Simulation summary

[HSE06+D3] Pt2TiSSe5 [No. 8], same cell size and shape as HfPt2SSe5: average nearest-neighbor distance ⟨d_NN⟩ = 2.464 Å, average Ti-site bond length (6 nearest neighbors) = 2.529 Å
[PBEsol] AlP [No. 216], same cell size and shape as AlAs: ε_s = 11; vs lab value: unstrained AlP (zincblende, F-43m): static permittivity 9.8
[PBEsol+DMFT] Co9B2Ge4 [No. 121]: largest local d moment surviving at long times in the paramagnet = 0.288 μB, largest equal-time local magnetic moment of any d shell = 1.423 μB, ratio of the quasiparticle effective mass to the band mass = 1.546
[PBEsol] ZnCuAgY3Al3 [No. 174]: cell volume per atom = 20 Å3/atom
[WC] Al3PtY4 [No. 25]: near-Fermi-level density of states (DOS, window half-width ≈ 0.2 eV) = 0.851 states/eV per atom
[PBEsol] Al3Ra2BaSi3H3 [No. 146]: elastic tensor component C33 = 67.52 GPa, elastic tensor component C44 = 42.34 GPa, Poisson's ratio ν_H in the Hill approximation = 0.202, isotropic aggregate V_P = 4.590 km s⁻¹, S-wave velocity of the polycrystalline material = 2.807 km s⁻¹, elastic-constant Debye temperature T_D = 333.1 K
[HSE06] FeCaSrN2 [No. 12] (remark: not the ground state): net spin moment = 0.4 μB per atom
[LDA] PtLiRbF6 [No. 149] (remark: doubtful): hole effective mass (harmonic mean over directions) = 5.585 m0
[PBEsol] Y4LaSb5 [I4/m]: near-Fermi-level density of states (DOS, window half-width ≈ 0.2 eV) = 0.158 states/eV per atom
[PBEsol] CaSrNaKCl6 [No. 146]: ΔH_f = -2.3 eV per atom
[HSE03] Ti2RuO6 [No. 149]: net spin moment = 0.2 μB per atom
[rVV10] WCo3 [P-6m2] (remark: doubtful): magnetocrystalline anisotropy K per atom (K > 0 for an easy axis) = 0.398 meV atom⁻¹, volumetric magnetocrystalline anisotropy K_mc (positive for easy axis, negative for easy plane) = 5.042 MJ/m³
[HSEsol] stannite Cu2ZnGeSe4 [I-42m], at 2 GPa: theoretical energy band gap = 0.8 eV; vs lab value: Cu2ZnGeSe4 (phase not stated) at ambient pressure: band gap 1.6 eV (direct)
[MACE-MPA-0 (machine-learned potential)] CdSn3S2Se2 [No. 166]: elastic tensor component C44 = 26.75 GPa, Poisson's ratio ν_H in the Hill approximation = 0.363, isotropic aggregate V_P = 3.706 km s⁻¹, S-wave velocity of the polycrystalline material = 1.718 km s⁻¹, elastic-constant Debye temperature T_D = 196.6 K
[HSE06] InBa2SbP [No. 11], P = 0.5 GPa: theoretical energy band gap = 0.0 eV
[HSE12] Ru2As3P [No. 6]: theoretical energy band gap = 1.1 eV
[r²SCAN] Pb2SnSe3 [No. 164]: polycrystalline shear modulus in the Voigt-Reuss-Hill approximation = 30.39 GPa, VRH-averaged elastic modulus E = 76.26 GPa, elastic tensor component C11 = 90.13 GPa, elastic tensor component C12 = 25.76 GPa, elastic tensor component C13 = 39.33 GPa
[rVV10] NbBSe [No. 166]: near-Fermi-level density of states (DOS, window half-width ≈ 0.2 eV) = 0.258 states/eV per atom
[rev-vdW-DF2] W3TaSSe7 [No. 156]: near-Fermi-level density of states (DOS, window half-width ≈ 0.4 eV) = 0.222 states/eV per atom
[MEAM (force field)] Co3Fe4Mn [No. 25]: wavenumber of the lowest-lying optical phonon at the Brillouin zone centre (negative if imaginary) = 87.24 1/cm
[PBEsol] GaY3O6 [No. 36], P = 5 GPa: cell volume per atom = 13 Å3/atom
[PET-OMat-S (machine-learned potential)] Mn2Pd3Co4 [No. 12]: polycrystalline shear modulus in the Voigt-Reuss-Hill approximation = 45.98 GPa, VRH-averaged elastic modulus E = 123.6 GPa, Poisson's ratio ν_H in the Hill approximation = 0.344, isotropic aggregate V_P = 4.565 km s⁻¹, S-wave velocity of the polycrystalline material = 2.223 km s⁻¹, elastic-constant Debye temperature T_D = 314.8 K
[PET-MAD-S 1.6 (machine-learned potential)] CuCl [F-43m], on the lattice of CuBr: polycrystalline shear modulus in the Voigt-Reuss-Hill approximation = 12.07 GPa, VRH-averaged elastic modulus E = 30.17 GPa, elastic tensor component C11 = 29.08 GPa, elastic tensor component C12 = 15.61 GPa, elastic tensor component C44 = 17.84 GPa, Poisson's ratio ν_H in the Hill approximation = 0.250; vs lab value: unstrained CuCl (F-43m): shear modulus 8.9 GPa, Young's modulus 24.8 GPa, C11 45.4 GPa (single crystal, 300 K), C12 36.3 GPa (single crystal, 300 K); unstrained CuCl (sphalerite, F-43m): C44 14.5 GPa (300 K); unstrained CuCl (zincblende, F-43m): Poisson's ratio 0.396 (Hill average from single-crystal stiffnesses, ultrasonic pulse)
[MACE-MPA-0 (machine-learned potential)] GaIrCa2O6 [No. 12]: ΔH_f = -2.1 eV per atom
[PET-OMat-S (machine-learned potential)] Mn5Co6Ge [Immm]: K_0 = 218 GPa
[rev-vdW-DF2] Ga2SeS [No. 8]: CBM effective mass = 0.27 m0
[MACE-MPA-0 (machine-learned potential)] VSc2AsO8 [No. 82], -1% uniaxial strain parallel to [001]: E_strained − E_unstrained = 0.507 meV atom⁻¹, uniaxial stress (tension positive) = -1.523 GPa
[r2SCAN+rVV10] WSbBi [No. 139]: cell volume per atom = 26 Å3/atom
[HSEsol] Ir9CrV2 [No. 123]: net spin moment = 0.2 μB per atom
[DD-r2SCANH] 21H-SiC, +2% (0001) biaxial strain: theoretical direct band gap = 4.027 eV; vs lab value: unstrained SiC (cubic, F-43m): smallest direct gap 6.0 eV (300 K)
[WC] MnAgNaH6 [No. 216]: cell volume per atom = 9 Å3/atom
[PBEsol] AuCaAs [No. 187], -1.2% uniaxial strain parallel to [1-100]: cell volume per atom = 22 Å3/atom